r2SCANh run on monoclinic MgGeNb2O8 (Cm, monoclinic), Sn_Nb (site 2 of 2), 1-in-8 replacement finished: computed widest band gap in the vicinity of the Fermi level = 2.352 eV, computed occupied-unoccupied gap = 2.193 eV, net μ_spin per cell = 1 μB, largest local spin magnetic moment μ_spin = 0.836 μB
hybrid DFT (HSE06) run on Ni2SiO4 spinel, Cu_Si, 1-in-4 replacement (remark: doubtful) finished: computed widest band gap in the vicinity of the Fermi level = 2.286 eV, computed occupied-unoccupied gap = 0.000 eV, net μ_spin per cell = 13 μB, largest local spin magnetic moment μ_spin = 1.683 μB
hybrid DFT (HSE06) run on triclinic barium strontium aluminum arsenide Ba2SrAl2As4 (P-1, triclinic), neutral V_Al, 36 atoms per supercell finished: computed widest band gap in the vicinity of the Fermi level = 0.983 eV, computed occupied-unoccupied gap = 0.000 eV
HISS run on monoclinic Zn6SSe2Te3 (Cm, monoclinic) finished: computed widest band gap in the vicinity of the Fermi level = 1.771 eV, computed occupied-unoccupied gap = 1.771 eV
hybrid DFT (HSE06) run on monoclinic calcium manganese tin selenide Ca2MnSnSe4 (P2/m, monoclinic) finished: computed widest band gap in the vicinity of the Fermi level = 1.817 eV, computed occupied-unoccupied gap = 1.817 eV, largest local spin magnetic moment μ_spin = 4.702 μB
hybrid DFT (HSE06) run on orthorhombic barium calcium palladium oxide Ba2CaPd3O6 (Fmmm, orthorhombic), Ga_Pd (site 2 of 2), 1-in-6 replacement finished: computed widest band gap in the vicinity of the Fermi level = 2.092 eV, computed occupied-unoccupied gap = 2.092 eV, net μ_spin per cell = 1 μB, largest local spin magnetic moment μ_spin = 0.695 μB
hybrid DFT (HSE06) run on monoclinic rubidium iron sulfide RbFeS2 (C2/m, monoclinic) finished: computed widest band gap in the vicinity of the Fermi level = 2.544 eV, computed occupied-unoccupied gap = 2.544 eV, largest local spin magnetic moment μ_spin = 3.438 μB; vs experiment: RbFeS2 (C2/c): ordered moment 1.8 μB (powder, for Fe, neutron diffraction)
HSEsol run on elpasolite Cs2NaBiF6 (Fm-3m), neutral H interstitial, 30-atom cell finished: computed widest band gap in the vicinity of the Fermi level = 3.628 eV, computed occupied-unoccupied gap = 1.732 eV, net μ_spin per cell = 1 μB, largest local spin magnetic moment μ_spin = 0.415 μB
HSEsol run on orthorhombic Al5Ga2BAs8 (Fmm2, orthorhombic) finished: computed widest band gap in the vicinity of the Fermi level = 1.780 eV, computed occupied-unoccupied gap = 1.780 eV
hybrid DFT (HSE06) run on rhombohedral barium tungsten oxide Ba3W2O9 (R-3c, rhombohedral), Re_W, 1-in-4 replacement finished: computed widest band gap in the vicinity of the Fermi level = 2.482 eV, computed occupied-unoccupied gap = 1.533 eV, net μ_spin per cell = 1 μB, largest local spin magnetic moment μ_spin = 0.698 μB
DFT (r2SCAN) run on monoclinic beryllium cadmium zinc sulfide Be2Cd2Zn3S7 (Cm, monoclinic) finished: computed widest band gap in the vicinity of the Fermi level = 2.616 eV, computed occupied-unoccupied gap = 2.616 eV
HISS run on Sn3GeO5 (P21), neutral Sn vacancy (site 3 of 3), 36-atom cell finished: computed widest band gap in the vicinity of the Fermi level = 2.698 eV, computed occupied-unoccupied gap = 2.698 eV
hybrid DFT (HSE06) run on inverse spinel Al2NiO4 (Imma, orthorhombic), neutral Li_i, 28 atoms per supercell finished: computed widest band gap in the vicinity of the Fermi level = 3.620 eV, computed occupied-unoccupied gap = 3.620 eV, net μ_spin per cell = 7 μB, largest local spin magnetic moment μ_spin = 1.688 μB; vs experiment: undoped Al2NiO4 (spinel, Fd-3m): optical gap 3.34 eV (ceramic, 298 K, direct-transition plot, UV-Vis absorption)
DFT (r2SCAN) run on Rb2O (R-3m) finished: computed widest band gap in the vicinity of the Fermi level = 0.541 eV, computed occupied-unoccupied gap = 0.541 eV
hybrid DFT (HSE06) run on beta-LaS2, Sb_S (site 2 of 3), 1-in-32 replacement finished: computed widest band gap in the vicinity of the Fermi level = 0.294 eV, computed occupied-unoccupied gap = 0.000 eV
r2SCANh run on triclinic chromium silver oxide Cr3AgO8 (P-1, triclinic) finished: computed widest band gap in the vicinity of the Fermi level = 1.906 eV, computed occupied-unoccupied gap = 1.906 eV, largest local spin magnetic moment μ_spin = 2.496 μB
hybrid DFT (HSE06) run on CuBC4N4 (P-43m), Cl substituting for C, 1 in 16 finished: computed widest band gap in the vicinity of the Fermi level = 2.858 eV, computed occupied-unoccupied gap = 2.858 eV, net μ_spin per cell = 1 μB, largest local spin magnetic moment μ_spin = 0.551 μB
DFT (r2SCAN) run on tetragonal InCuSr2O3S (P4/nmm, tetragonal) finished: computed widest band gap in the vicinity of the Fermi level = 1.191 eV, computed occupied-unoccupied gap = 1.191 eV; vs experiment: band gap 2.29 eV (powder, diffuse reflectance)
optB88-vdW run on monoclinic rubidium platinum telluride Rb2PtTe2 (C2/m, monoclinic), Fe_Pt, 1-in-7 replacement (remark: doubtful) finished: computed widest band gap in the vicinity of the Fermi level = 0.323 eV
M06-SX run on Ba6Ni5O15 (R32) finished: computed widest band gap in the vicinity of the Fermi level = 3.174 eV, computed occupied-unoccupied gap = 3.174 eV, largest local spin magnetic moment μ_spin = 1.737 μB
HLE17 run on orthorhombic gallium aluminum antimonide GaAlSb2 (C222, orthorhombic) finished: computed widest band gap in the vicinity of the Fermi level = 0.703 eV, computed occupied-unoccupied gap = 0.703 eV
DFT (r2SCAN) run on tetragonal TiZr2GeO8 (I-4, tetragonal), Al_Ge, 1-in-4 replacement finished: computed widest band gap in the vicinity of the Fermi level = 3.491 eV, computed occupied-unoccupied gap = 0.000 eV
hybrid DFT (HSE06) run on KMgH9C2O10 (P-1), neutral O vacancy (site 4 of 5), 46-atom cell finished: computed widest band gap in the vicinity of the Fermi level = 5.229 eV, computed occupied-unoccupied gap = 5.229 eV
SOGGA11 run on rutile SnO2, Sc_Sn, 1-in-8 replacement finished: computed widest band gap in the vicinity of the Fermi level = 2.066 eV, computed occupied-unoccupied gap = 0.000 eV; vs experiment: undoped SnO2 (P42/mnm): band gap 3.6 eV (300 K, optical)